Q: What does r2SCAN+D3(BJ) give for hexagonal HgBr (P6₃mc, #186)?
A: The ΔHf is -0.23 eV/atom.
In experiments on Hg2Br2 (I4/mmm), the formation enthalpy is -206.9 kJ/mol (compiled standard thermodynamic table).

Q: What does PET-OMat-S (machine-learned potential) give for orthorhombic Pd₂In₃Al (Cmmm, #65)?
A: The V/N is 21.4 A^3/atom.